DFT results

crystal & symmetry & system & observed & functional & remark & result \\
\hline
Ca$_2$PBr & #166 & - & - & DFT-LDA & - & hole effective mass m$_h$* harmonically averaged over directions 0.630 m_0; G$_{Hill}$ 26.76 GPa; Hill Young's modulus E$_H$ 66.47 GPa; c$_{11}$ 86.58 GPa; c$_{12}$ 25.63 GPa \\
Rb4MgP2 & R-3m & - & - & r2SCAN meta-GGA & without LO-TO splitting & highest optical phonon frequency at Γ 473 1/cm \\
TiPtS$_3$Se & #156 & (0001) biaxial strain, ε = +0.8% & - & r2SCAN+D3(BJ) & - & lattice strain perpendicular to the (0001) planes -0.847 % \\
thallium magnesium gallium chloride TlMgGaCl$_6$ & #149 & - & - & r2SCAN meta-GGA & - & computed electronic band gap 3.7 eV \\
HfSiC2 & Pmc21 & -1.2% biaxial strain in the (001) plane & - & DFT (PBEsol) & - & strain energy 4.010 meV per atom; average of the two in-plane principal stresses (tension taken as positive) -4.207 GPa \\
niobium carbide Nb$_2$C & #164 & uniaxially strained by -3.6% along [0001] & - & r2SCAN meta-GGA & - & V/N 14 Å^3/atom \\
InAl3As2Sb2 & R3m & - & - & HSE06 hybrid DFT & - & computed electronic band gap 1.1 eV \\
rock-salt MgSe & #225 & (110) biaxial strain, ε = +4.5% & - & DFT-LDA & - & V/N 21 Å^3/atom \\
Ge$_3$C & #115 & - & - & DFT (PBEsol) & - & DOS near E$_F$ (about ±0.4 eV) 0.141 states/eV per atom; mixing enthalpy (reference states: Ge and C, both in space group Fd$\bar{3}$m) 527.6 meV per atom \\
InHf$_2$Ti intermetallic & #123 & - & - & mBEEF & - & V/N 20 Å^3/atom \\
B1 ZnO & - & [110], [001] shear strain component = +5.4% & - & DFT (PBEsol) & - & softest optical mode frequency at q = 0 (negative if unstable) 228.5 1/cm \\
Ba5OSe4 & Immm & - & - & r2SCAN+D3(BJ) & doubtful: it includes the strain energy of another functional's geometry & E$_{form}$ -2.4 eV/atom \\
Ni2PdZn3 & P4/mmm & - & - & MACE-MPA-0 (machine-learned potential) & doubtful: the cell is unstable against strain in DFT & G$_{Hill}$ 38.75 GPa; Hill Young's modulus E$_H$ 106.2 GPa; c$_{11}$ 145.9 GPa; c$_{12}$ 131.6 GPa; c$_{13}$ 129.6 GPa; c$_{33}$ 154.9 GPa \\
CsK2I3 & P-3m1 & - & - & r2SCAN meta-GGA & - & average electron effective mass 0.35 m_0 \\
SrRhP & P-6m2 & - & - & PBEsol+DMFT & - & maximum long-time d-shell magnetic moment in the paramagnetic phase 0.102 Bohr magnetons; largest unscreened (instantaneous) d-shell local moment 1.124 Bohr magnetons; QP mass enhancement 1.095 \\
HfRhCuSn intermetallic & #216 & - & - & DFT-LDA & - & softest optical mode frequency at q = 0 (negative if unstable) 107.0 1/cm \\
AgGaTe2 & I-42d & -2.25% uniaxial strain along [110], other dimensions held & unstrained AgGaTe2 (I-42d): band gap = 1.15 eV & DD-RSH-CAM & - & computed electronic band gap 1.4 eV \\
titanium gallium nitride TiGaN$_2$ & #123 & - & - & r2SCAN meta-GGA & - & density 6.228 g/cm3; mean NN distance 2.105 Å; average distance d$_{avg}$ from Ga to the 6 nearest atoms 2.133 Å; average distance d$_{avg}$ from Ti to the 6 nearest atoms 2.133 Å \\
In2Al2N3P & P3m1 & - & - & r2SCAN+SOC & - & V/N 15 Å^3/atom \\
AuFe$_2$Zn intermetallic & #123 & - & - & HSE06 hybrid DFT & - & E$_{form}$ -0.1 eV/atom \\
CsGeO$_6$I & #149 & - & - & DFT (PBEsol) & without LO-TO splitting & highest optical phonon frequency at Γ 681 1/cm \\
barium copper indium silicide BaCuInSi$_2$ & #119 & - & - & DFT (PBEsol) & - & softest optical mode frequency at q = 0 (negative if unstable) 37.34 1/cm \\
W$_4$Mo intermetallic & #69 & uniaxially strained by +2.4% along [010] & - & r2SCAN+SOC & - & DOS near E$_F$ (about ±0.2 eV) 0.413 states/eV per atom \\
monoclinic InSe & C2/m & +1.12% shear strain between [010] and [100] & unstrained InSe (rhombohedral, R3m): smallest direct gap = 1.35 eV & r2SCAN50 & - & computed minimum direct energy gap 4.101 eV \\